First-principles data

Formula & Space group & Case & Theory & Result & measured \\
\hline
lutetium cobalt germanide LuCo$_{2}$Ge$_{2}$ & I4/mmm & uniaxial [001] strain of +1.5% & MACE-MPA-0 (machine-learned potential) & mean atomic volume 15.5 Å³/atom & - \\
Ga$_{2}$NAs & P3m1 & +1% biaxial (0001) strain at constant perpendicular cell length & r2SCAN meta-GGA & nearest-neighbor distance averaged over all atoms 2.102 Å; minimum first-shell coordination distance d$_{min}$ of As 2.346 Å; largest As–ligand distance in the first coordination shell 2.460 Å & - \\
InGa$_{2}$P$_{2}$Sb & Cm & - & r2SCAN meta-GGA & computed band gap E$_{g}$ 0.81 eV & - \\
GeHf2SiSb2 & P-4m2 & - & optB86b-vdW & electronic density of states near the Fermi level (within about 0.2 eV) 0.338 states/eV per atom & - \\
intermetallic TiTaNb$_{2}$W$_{4}$ & C2/m & - & PET-OMat-S (machine-learned potential) & Hill shear modulus 53.52 GPa; modulus of elasticity (Hill average) 148.5 GPa; Poisson's ratio ν$_{H}$ in the Hill approximation 0.387; polycrystalline P-wave velocity 4.530 km/s; v$_{t}$ (polycrystal) 1.944 km/s; elastic Debye temperature θ$_{D}$ 255.1 K & - \\
intermetallic TaW$_{5}$ & Cmmm & - & DFT (PBEsol) & electronic density of states near the Fermi level (within about 0.2 eV) 0.378 states/eV per atom; Hill shear modulus 141.3 GPa; modulus of elasticity (Hill average) 367.0 GPa; Poisson's ratio ν$_{H}$ in the Hill approximation 0.299; polycrystalline P-wave velocity 5.079 km/s; v$_{t}$ (polycrystal) 2.720 km/s & - \\
Mg$_{3}$BN$_{3}$ & P4/mmm & pressure: 16 GPa & DFT (PBEsol) & mean atomic volume 9.6 Å³/atom & Mg3BN3 (P63/mmc) at ambient pressure: volume = 12.46 Å³/atom (diffraction) \\
intermetallic Ti$_{5}$Cd & P2/m & - & SCAN & computed band gap E$_{g}$ 0.00 eV & - \\